| compound | space group | case | functional | cell volume per atom [Å3/atom] | experiment |
|---|---|---|---|---|---|
| hcp magnesium metal | - | without spin polarization | r2SCAN+rVV10 | 22.5 | Mg (P63/mmc): volume = 23.79 Å³/atom (diffraction) |
| Mg₄VO₅ | No. 12 | - | r2SCAN+U | 9.5 | - |
| Lu24YCu23O72 | P-1 | - | r2SCAN+U | 11.0 | - |
| Ru₂Be₂Al | No. 139 | - | r²SCAN | 11.3 | - |
| Pb₁₅AuTe₂₄ | No. 1 | - | r2SCAN+rVV10 | 33.7 | - |
| La₂Mn₂Ge₂N | No. 12 | - | r²SCAN | 19.6 | - |
| SrMnN₂ | No. 14 | - | r²SCAN | 14.4 | - |
| orthorhombic La₂TiO₅ | - | - | HSEsol | 15.0 | volume = 15.32 Å³/atom (diffraction) |
| CaNb₃O₆ | No. 71 | - | r²SCAN | 12.2 | - |
| AgInGeSe4 | I-4 | - | r2SCAN+rVV10 | 25.9 | - |
| La₂CuIn₃ | No. 156 | - | r²SCAN | 26.8 | - |
| Mg4CdSe5 | I-4 | - | r2SCAN+rVV10 | 26.5 | - |